First-principles data

Within r2SCAN+rVV10, CsAsTe2 [P4/mbm] is found to have a density of states within about 0.2 eV of the Fermi level of 0.654 states/eV per atom.
AgCuO [Cmme] was studied in PBE, where its volume equals 16.1 Å³ per atom.
Experimentally, CuSe (P63/mmc) has a density of 6 g/cm³. CuSe [P63mc] was studied in r2SCAN+D3(BJ), where its density equals 6.004 g/cm³, its mean distance to the nearest neighbour equals 2.334 Å, its lattice constant a equals 3.726 Å, its lattice constant c equals 6.557 Å and its shortest distance from Cu to another atom equals 2.334 Å.
CsK2 [P63/mmc] was studied in PW91, where its energy of formation equals -0.04 eV per atom.
Within BLYP, ordered Ge0.125Si0.875 [Cm] (at 1.5 GPa) is found to have a calculated band gap of 0.74 eV.
Within HSE06@PBE, InGaSSe [P-3m1] (+1.2% biaxial strain in the (0001) plane) is found to have a calculated smallest direct gap of 1.106 eV.
In the lab, unstrained PbZrO3 (Pbam) shows a volume of 14.27 Å³/atom (100 K, diffraction). Within PBEsol, PbZrO3 [P4mm] (-2% biaxial strain in the (001) plane) is found to have a volume of 14.2 Å³ per atom.
Within GFN1-xTB (tight binding), Bi5SbSe4Te5 [Cm] (+2.4% biaxial strain in the (001) plane) is found to have an energy relative to the unstrained cell of 5.985 meV/atom and a mean in-plane stress, positive in tension of 1.393 GPa.
Measurements on GaN (P63mc) find a volume of 11.52 Å³/atom (diffraction). beta-GaN was studied in r2SCAN+D4, where its volume equals 11.3 Å³ per atom.
SnWTe8 [P422] (on the lattice of TiWTe8) was studied in PBEsol, where its lowest optical phonon at the zone centre (negative if imaginary) equals -60.31 cm⁻¹.
Within PBEsol, ordered AlSb0.75P0.25 [P-43m] (-3% biaxial strain in the (001) plane, other dimensions held) is found to have a mean distance to the nearest neighbour of 2.465 Å, a shortest distance from Al to its first shell of neighbours of 2.386 Å and a longest distance from Al to its first shell of neighbours of 2.599 Å.
Within PBE, LiH [Fm-3m] (+2% uniaxial strain along [111]) is found to have a calculated band gap of 3.00 eV.
Within LDA, Pt2CuAl [P4/mmm] (+1.5% uniaxial strain along [110]) (remark: doubtful) is found to have a mean transverse strain of -0.481 %.
Within PET-OMat-S (machine-learned potential), La5Pb3C [P63/mcm] is found to have an energy of formation of -0.54 eV per atom.
A 2D form of PbZrSe2Te was studied in r²SCAN (remark: doubtful), where its electron affinity equals 6.20 eV.
Within PBE, K5LiSe3 [P-62m] (at 1 GPa) is found to have a volume of 33.6 Å³ per atom.